Simulation summary

According to DFT-r2SCAN, cubic Bi3In5O12 (Ia-3d) has an atomic volume of 14.5 Å³/atom.
At the DFT-r2SCAN level, monoclinic Ca4Au (C2/m) shows an atomic volume of 35.0 Å³/atom.
In the lab, TiO2 (P42/mnm) shows a volume of 10.41 Å³/atom (diffraction). At the r2SCAN+rVV10 level, rutile titanium dioxide (P42/mnm) shows an atomic volume of 10.3 Å³/atom.
At the DFT-r2SCAN level, tetragonal Tl3Ga5Te8 (P422) shows an atomic volume of 31.0 Å³/atom.
At the DFT-PBEsol level, monoclinic Zr3Ni4As4 (Pm) shows an atomic volume of 15.8 Å³/atom.
As measured, ThN (Fm-3m) has a volume of 17.01 Å³/atom (diffraction). At the DFT-r2SCAN level, rock-salt thorium mononitride shows an atomic volume of 17.3 Å³/atom.
According to DFT-r2SCAN, cubic La4O (Pm-3m) has an atomic volume of 28.2 Å³/atom.
At the DFT-r2SCAN level, trigonal calcium digermanide (P-3m1) shows an atomic volume of 23.0 Å³/atom.
At the DFT-r2SCAN level, Sc4C2As (Cmcm) shows an atomic volume of 16.1 Å³/atom.
According to r2SCAN+U, Nd2MnPtO6 (P21/c) has an atomic volume of 12.6 Å³/atom.
In experiments on MgAl2O4 (Fd-3m), the volume is 9.42 Å³/atom (diffraction). According to DFT-r2SCAN, MgAl2O4 spinel (Fd-3m) has an atomic volume of 9.4 Å³/atom.
At the DFT-r2SCAN level, CuRuO4 (Pnc2) (no spin) shows an atomic volume of 10.1 Å³/atom.